Calculated properties

formula  symmetry  case  method  static dielectric constant  expt.
cubic K2SiF6  Fm-3m  +2% biaxial strain in the (001) plane  PBE  7.1  -
aluminum arsenide  -  -3% biaxial strain in the (001) plane  PBE  11.4  unstrained AlAs (F-43m): static permittivity = 10.06 (300 K, derived from the measured refractive index)
K2HgO2  I4/mmm  +1% uniaxial strain along [110]  PBEsol  6.6  -
carbon dioxide  P3$_{2}$21  at 10 GPa  PBEsol  7.7  CO2 (Pa-3) at ambient pressure: static permittivity = 2.12 (polycrystal, 96% dense, time-domain reflectometry)